Ca$_{2}$Li$_{4}$MgN$_{6}$Si$_{2}$ (C2/m, #12) | r2SCAN | magnetic moment 0.00 μB per atom
Mg$_{2}$O$_{4}$Pb (Imma, #74) | r2SCAN | shear modulus 54 GPa | Young's modulus 143 GPa
CoMo4S8 (P3m1) | PBEsol | bulk modulus 48 GPa
Ti6CuGa (F4132) | r2SCAN (remark: the magnetic order is undecided) | largest atomic moment 0.06 μB | magnetisation 0.05 T | size of the spin polarisation at Fermi level 20 % | lead of parallel spins over the best other order 1 meV per magnetic atom
CCaTaW (Amm2, #38) | r2SCAN | magnetic moment 0.01 μB per atom
LiSrLa5Mo2Tc3O18 (P1) | HSE06 | volume 12.6 Å³ per atom
C$_{2}$Ge$_{3}$Ni$_{2}$O$_{12}$ (C2/m, #12) | HSE06 | mean altermagnetic splitting in HSE06 0.067 eV
Ba$_{3}$InSb$_{4}$Y (Pnma, #62) | HSE06 | magnetic moment 0.00 μB per atom
Y2Ti2O7 (P21) | r2SCAN | volume 11.7 Å³ per atom; vs experimental value: Y2Ti2O7 (Fd-3m): volume 11.70 Å³/atom (293 K, diffraction)
C$_{3}$CuTa$_{2}$Zr$_{2}$ (10$\bar{1}$1) (P6$_{3}$/mmc, #194) | r2SCAN | surface energy 2.20 J/m²
Co$_{2}$Ge$_{2}$MoTi (P$\bar{4}$m2, #115) | r2SCAN+rVV10 | strength of the strongest infrared line 2213 km/mol per formula unit | strength per volume of all the infrared lines 66.24 km/mol per Å³ | share of the strongest infrared line in the strength of all 39 % | highest vibration at Γ, without the longitudinal shift 318 cm⁻¹
Ge$_{2}$NiZr$_{2}$ (C2/m, #12) | r2SCAN | density 7.62 g/cm³ | energy above competing phases 18 meV/atom | cohesive energy 5.60 eV/atom | states at Fermi level 0.58 per eV per atom
BaLa5Ga3 (Pnma) | r2SCAN | largest atomic moment 0.25 μB | magnetisation 0.08 T | size of the spin polarisation at Fermi level 79 % | lead of parallel spins over the best other order 9 meV per magnetic atom
LuRhO3 (Pnma) | G0W0 from r2SCAN (with r2SCAN's spin-orbit coupling added) | calculated least direct gap by G0W0 with spin-orbit coupling 2.31 eV | calculated excess of the least direct gap over the band gap by G0W0 with spin-orbit coupling 0.00 eV
AlCo$_{5}$Si$_{2}$ (010) (Immm, #71) | r2SCAN | surface energy 2.04 J/m²
BaHoLi$_{3}$O$_{4}$ (P$\bar{4}$2m, #111) | r2SCAN | formation energy -2.52 eV per atom